Experimentally, InGaZnO4 (R-3m) at ambient pressure has a band gap of 3.27 eV (powder, optical gap).
Task: estimate the HSE06 result for indium gallium zinc oxide in R3m, No. 160 (at 10 GPa).
Answer: computed band-gap energy 3.26 eV

Task: estimate the AM05 result for ZnMoN2 in P63/mmc (+1% biaxial strain in the (0001) plane).
Answer: computed band-gap energy 0.24 eV

Task: estimate the HSE06 result for InAl$_{3}$P$_{3}$As in Pmm2, No. 25 (at 3 GPa).
Answer: computed band-gap energy 2.07 eV

Q: What does HSE06 give for Ba2HfZrO6 in P4/mmm (-0.8% biaxial strain in the (001) plane)?
A: The computed band-gap energy is 4.85 eV.